Bi<sub>2</sub>Ga<sub>4</sub>O<sub>9</sub> (bismuth gallium oxide) in P2<sub>1</sub>2<sub>1</sub>2 by r²SCAN -> V/N 13.1 A^3/atom [experiment: Bi2Ga4O9 (Pbam): volume 11.52 Å³/atom (293 K, diffraction)]
Sr<sub>2</sub>SiS<sub>4</sub> in P2<sub>1</sub>/m by r2SCAN+rVV10 -> V/N 24.1 A^3/atom
Sr<sub>3</sub>CaO<sub>4</sub> (strontium calcium oxide) in Pm-3m by r2SCAN+rVV10 -> V/N 16.2 A^3/atom
TiMo(PO<sub>4</sub>)<sub>3</sub> in Cc by r²SCAN -> V/N 13.7 A^3/atom
SrZnAs<sub>2</sub>O<sub>7</sub> in P2<sub>1</sub>/c by r²SCAN -> V/N 13.8 A^3/atom
Mo<sub>2</sub>IrB<sub>2</sub> (molybdenum iridium boride) in Pnnm by r²SCAN -> V/N 11.2 A^3/atom [experiment: volume 11.20 Å³/atom (diffraction)]
Yb<sub>2</sub>MgS<sub>4</sub> thiospinel by r²SCAN -> V/N 23.8 A^3/atom [experiment: volume 23.49 Å³/atom (diffraction)]
β-NaFeO2-type lithium indium selenide by r2SCAN+rVV10 -> V/N 26.0 A^3/atom
HfBr2 in R3m by HSE06+D3 -> V/N 22.9 A^3/atom
half-Heusler ZrNiSn in F-43m by r2SCAN+rVV10 -> V/N 18.9 A^3/atom [experiment: volume 19.04 Å³/atom (diffraction)]
Cu<sub>4</sub>Se<sub>5</sub>S in Pmmn by r²SCAN -> V/N 19.3 A^3/atom
intermetallic CoPd<sub>3</sub>Bi<sub>8</sub> in P2/m by r2SCAN+rVV10 -> V/N 25.3 A^3/atom